We ran PBE on the CaF2-type nickel disilicide(111) surface (15.6 Å film) and found that its work function Φ is 4.49 eV. Experimentally, NiSi2 (Fm-3m) has a work function of 5.03 eV. We ran PBEsol on a (110) surface slab of aluminum (Al) (about 7 Å thick, with Ag for the outermost Al) and found that its work function Φ is 4.49 eV. When the 4H-silver(0001) surface (space group P6₃/mmc) (4.7 Å film) is calculated with PBE, the work function Φ is 4.44 eV. Experimentally, Ag (phase not stated) has a work function of 4.26 eV (relatively uncertain value, photoemission). When the hcp scandium(0001) surface (space group P6₃/mmc) (10.2 Å film) is calculated with LDA, the work function Φ is 3.72 eV. In experiments on Sc (P63/mmc), the work function is 3.5 eV. We ran LDA on the Ta₂VCN₂(010) surface (space group Amm2) (4.5 Å film) and found that its work function Φ is 4.39 eV. When a two-dimensional (2D) nanosheet of hafnium ditelluride (HfTe₂) is calculated with PBE, the work function Φ is 4.69 eV. We ran r2SCAN+rVV10 on the (11-20) surface of AlNbN2 (space group R-3m) (8.7 Å film) and found that its work function Φ is 3.42 eV. When a two-dimensional (2D) nanosheet of BiTaSe₄ is calculated with PBEsol, the work function Φ is 5.58 eV.